According to MVS, HfO2 (space group Pa-3) has an effective mass of electrons of 0.68 m₀.

At the DFT-HSE06 level, Pu2O2S (plutonium(III) oxysulfide) (space group P-3m1) (+1.6% uniaxial strain parallel to [0001]) shows a theoretical energy gap of 0.8 eV.

At the DFT-PBEsol level, Cd2Be3S5 (space group I-4m2) shows a hole effective mass (harmonic mean over directions) of 0.461 m₀.

At the DFT-PBEsol level, In5N3As2 (space group I4/mmm) shows a DOS within ~0.2 eV of EF of 0.408 states/eV per atom.

At the DFT-PBEsol level, MnCo2Ni9 (space group P4/mmm) shows a polycrystalline shear wave velocity of 3.444 km s⁻¹ and a Debye characteristic temperature from elastic data of 521.2 K.

According to DFT-r2SCAN, BiTiZr2 (space group Cmcm) (-0.75% uniaxial strain parallel to [001]) has a DOS within ~0.2 eV of EF of 0.993 states/eV per atom.

According to DFT-PBEsol, Ti3MoSi4 (space group Pmmm) has an E_form of -0.5 eV atom⁻¹.

According to GFN1-xTB (tight binding), SnC2Si13 (space group P-42m) has a polycrystalline shear modulus in the Voigt-Reuss-Hill approximation of 46.21 GPa, an E_Hill of 120.7 GPa, a single-crystal elastic constant C11 of 148.2 GPa, a single-crystal elastic constant C12 of 81.24 GPa, a single-crystal elastic constant C13 of 81.13 GPa and a single-crystal elastic constant C33 of 146.7 GPa.

According to DFT-PBEsol, Cu5Ru3Ta8 (space group P4mm) has a V/N of 15 Å3/atom.

According to DFT-PBEsol, MgCdZn4S6 (space group P3m1) (remark: without LO-TO splitting) has a highest phonon wavenumber at q = 0 (without LO–TO splitting) of 394 cm⁻¹.

According to DFT-HSE06, Fe14AlGe (space group Cmmm) (remark: doubtful) has an E_form of -0.1 eV atom⁻¹.

According to DFT-HSE06, SrB2S4 (space group I4/m) has a V/N of 20 Å3/atom. In the lab, SrB2S4 (R-3) shows a volume of 21.93 Å³/atom (diffraction).

According to DFT-r2SCAN, Ca2ScTaO6 (space group P4/mmm) (remark: doubtful) has an effective mass of electrons of 0.45 m₀.

According to DFT-HSE06, CoSnF6 (space group I4/m) (spins ferromagnetic) has a net magnetization of 0.4 μ_B/atom.

At the HSE06+D3(BJ) level, Ta2Se (space group P4/nmm) shows a V/N of 17 Å3/atom. In the lab, it shows a volume of 18.67 Å³/atom (diffraction).

At the r²SCAN+D3(BJ) level, C16H6Cl2N4 (space group P21/c) shows an effective mass of electrons of 2.51 m₀.